compound & space group & case & experiment & theory & volume [Å³ per atom] \\
\hline
wurtzite AlSb & P63mc & - & AlSb (F-43m): volume = 28.86 Å³/atom (diffraction) & PBE+D4 & 29.1 \\
ordered Cd$_{0.125}$Zn$_{0.875}$S$_{0.75}$Te$_{0.25}$ & P3m1 & - & - & PBEsol & 22.0 \\
TaNbFe4In2 & R-3m & - & - & PBE & 14.4 \\
Tl$_{3}$PBr$_{6}$ & Fm$\bar{3}$m & 0.5 GPa & - & PBE & 35.1 \\
TiCu & P-6m2 & - & TiCu (P4/mmm): volume = 14.08 Å³/atom (diffraction) & AM05 & 13.7 \\
TiW & Cmmm & +1% (001) biaxial strain & - & EAM (force field) & 17.0 \\
InGa$_{2}$As$_{3}$ & Imm2 & 2 GPa & - & LDA & 23.5 \\
Ni6GeSi & P4/mmm & -2% biaxial strain in the (001) plane & - & PBE & 10.9 \\
Ga2AlN3 & P3m1 & - & - & PBEsol & 11.1 \\
antimony(III) selenide (Sb$_{2}$Se$_{3}$) & Pnma & uniaxially strained by +1% along [010] & unstrained Sb2Se3 (Pnma): volume = 26.92 Å³/atom (diffraction) & PET-MAD-S 1.6+D3(BJ) (machine-learned potential) & 27.9 \\
Hf2SSe3 & P-3m1 & +1% biaxial strain in the (0001) plane & - & CHGNet 0.3.0+D3(BJ) (machine-learned potential) & 23.4 \\
MgReSbBi & I4/mmm & - & - & optB88-vdW & 24.1 \\
InGaAl2O6 & Cm & -1% uniaxial strain along [100] & - & PBEsol & 10.8 \\
TiZr2NbSi4 & Pmmm & -2.4% biaxial strain in the (001) plane & - & PBEsol & 15.8 \\
K5NBr2 & P4/mmm & - & - & PBE & 34.7 \\
SnGeSe4 & P-3m1 & -2.4% uniaxial strain along [0001] & - & rev-vdW-DF2 & 24.0 \\